Simulation summary

## orthorhombic La2Pd5Pt (space group Pbam, orthorhombic), neutral La antisite on the Pd site (site 1 of 3), 32-atom host supercell, chemical potentials taken from the elemental phases
GGA-PBEsol results
defect formation enthalpy ΔH_f: 1.27 eV

## Ti2ZnAl (space group P4/mmm), (110) surface, 3.9 Å film
LDA results
remark: doubtful: it includes the strain energy of another functional's geometry
surface energy σ: 2.14 J m⁻²

## (110)-oriented tetragonal Ag2Al2Y surface (space group P4/nmm, tetragonal), slab thickness = 8.5 Å
GGA-PBEsol results
E_vac − E_F: 4.18 eV

## (100)-oriented tetragonal AuGaMg2Sr surface (space group I4mm, tetragonal), slab thickness = 8.9 Å
HSE results
DOS within ~0.2 eV of E_F: 0.578 states/eV per atom

## (100)-oriented tetragonal NTiV2 surface (space group P4/nmm, tetragonal), slab thickness = 4.5 Å
HSE results
remark: doubtful: it includes the strain energy of another functional's geometry
surface energy σ: 2.85 J m⁻²

## (100)-oriented orthorhombic GaPd2Sc2 surface (space group Immm, orthorhombic), slab thickness = 4.3 Å
AM05 results
DOS within ~0.2 eV of E_F: 0.832 states/eV per atom

## KNaZn3O4 (space group Cm)
r²SCAN results
length of lattice vector a: 11.80 Å
b-axis lattice constant: 3.365 Å
unit-cell edge length c: 8.338 Å

## Ru2Si (space group Pnma)
BEEF-vdW results
DOS within ~0.4 eV of E_F: 0.843 states/eV per atom

## hexagonal Al3C3Lu (space group P6_3/mmc, hexagonal), neutral Al vacancy defect (3-fold site), 56-atom host supercell, chemical potentials taken from the elemental phases
SCAN+rVV10 results
remark: doubtful: it includes the strain energy of another functional's geometry
defect formation enthalpy ΔH_f: 5.41 eV

## Al2Si2O7, (010) film, about 12 Å thick (on the ordered crystal's own axes), with In for the outermost Al
r²SCAN results
electron affinity χ: 3.06 eV

## hexagonal AlAu2Mn (space group P6_3/mmc, hexagonal), neutral Al antisite on the Mn site, 32-site supercell
GGA-PBEsol results
DOS within ~0.4 eV of E_F: 0.363 states/eV per atom
spin polarization around the Fermi energy: -25.22 %
total spin moment m_s of the cell: 28.44 Bohr magnetons
largest atomic spin magnetic moment: 4.115 Bohr magnetons

## tetragonal GeMoNi14 (space group P4/mmm, tetragonal), Pt-on-Ni substitution (site 4 of 5), 1/28 substitution
GGA-PBEsol results
DOS within ~0.4 eV of E_F: 1.419 states/eV per atom
total spin moment m_s of the cell: 7.36 Bohr magnetons
largest atomic spin magnetic moment: 0.608 Bohr magnetons

## orthorhombic BaP2Pd2 (space group Cmme, orthorhombic), Co-on-Pd substitution (4-fold site), 1/12 substitution
PET-OMat-S (machine-learned potential) results
substitution energy E_sub: 0.40 eV

## tetragonal GeMg3Pt12 (space group P4/mmm, tetragonal)
LDA results
DOS within ~0.4 eV of E_F: 0.704 states/eV per atom

## tetragonal CaMgSn6 (space group P4/mmm, tetragonal), Ta-on-Ca substitution, 1/4 substitution
HSE results
substitution energy E_sub: 2.81 eV

## Rb2OsF2Cl4 (space group C2/m)
r²SCAN+D3(BJ) results
largest atomic spin magnetic moment: 1.130 Bohr magnetons

## tetragonal ordered Mg0.5Cd0.5Se (space group P-4m2, tetragonal), As-on-Se substitution, 1/16 substitution
r²SCAN results
total spin moment m_s of the cell: 1 Bohr magnetons
largest atomic spin magnetic moment: 0.360 Bohr magnetons

## rhombohedral Al4As5Ga2Sb (space group R3, rhombohedral), Si-on-Ga substitution (next to 4 As), 1/8 substitution
PET-MAD-S 1.6+D3(BJ) (machine-learned potential) results
substitution energy E_sub: 0.83 eV

## monoclinic CaRhZn (space group C2/m, monoclinic), Ag-on-Zn substitution, 1/12 substitution
rev-vdW-DF2 results
DOS within ~0.4 eV of E_F: 0.610 states/eV per atom

## monoclinic ordered Sc0.25In0.25Ga0.25Al0.25N (space group Pm, monoclinic)
rSCAN results
enthalpy of formation: -1.01 eV atom⁻¹

## (10-10)-oriented hexagonal MgPtSc surface (space group P-62m, hexagonal), slab thickness = 18.4 Å
HSE03 results
computed band gap: 0.00 eV

## monoclinic ordered In0.6Ga0.4Te (space group C2/m, monoclinic), neutral Te antisite on the Ga site, 30-site supercell
r²SCAN results
DOS within ~0.4 eV of E_F: 0.405 states/eV per atom

## MnTe2S6 (space group C2/m), neutral Mn-on-Te antisite, 27-atom cell
HSE results
computed HOMO-LUMO energy gap ΔE_HL: 0.177 eV
total spin moment m_s of the cell: 12 Bohr magnetons
largest atomic spin magnetic moment: 3.574 Bohr magnetons

## monoclinic ordered LiBiSe0.75S0.25 (space group Cm, monoclinic)
LAK results
remark: doubtful: it includes the strain energy of another functional's geometry
enthalpy of formation: -0.75 eV atom⁻¹

## tetragonal CuTi6Zn (space group P4/mmm, tetragonal), neutral Cu vacancy defect, 32-site supercell
GGA-PBEsol results
remark: doubtful: the average over energy may be far from the value at the Fermi level itself, and can even change the other way
DOS within ~0.4 eV of E_F: 1.388 states/eV per atom

## tetragonal AlCu2Ti3 (space group P4/mmm, tetragonal)
GGA-PBEsol results
DOS within ~0.4 eV of E_F: 1.043 states/eV per atom

## tetragonal Fe2Se2Tl (space group I4/mmm, tetragonal)
r²SCAN results
remark: doubtful: the cell's symmetry or starting geometry may have kept it from a lower structure
DOS within ~0.4 eV of E_F: 0.568 states/eV per atom
spin polarization around the Fermi energy: -74.93 %

## wolframite-type magnesium molybdate, Sc-on-Mg substitution, 1/4 substitution
LDA results
computed widest DOS gap near the Fermi level E_F: 2.445 eV
computed HOMO-LUMO energy gap ΔE_HL: 0.000 eV
experimental value: undoped MgMoO4 (C2/m): band gap 4.97 eV (single crystal, optical absorption edge)

## monoclinic Al4CaMg8 (space group C2/m, monoclinic), neutral O in an interstitial position, 26-atom host supercell, chemical potentials taken from the elemental phases
LDA results
remark: doubtful: it includes the strain energy of another functional's geometry
defect formation enthalpy ΔH_f: -5.43 eV

## rhombohedral CrRbSe2 (space group R-3m, rhombohedral)
HSE results
largest atomic spin magnetic moment: 3.217 Bohr magnetons

## (110)-oriented orthorhombic O4TiV surface (space group C222_1, orthorhombic), slab thickness = 4.6 Å
r²SCAN results
surface energy σ: 0.63 J m⁻²

## tetragonal Lu2SnTe (space group I-42d, tetragonal)
r²SCAN results
hole effective mass (harmonic mean over directions): 0.541 m₀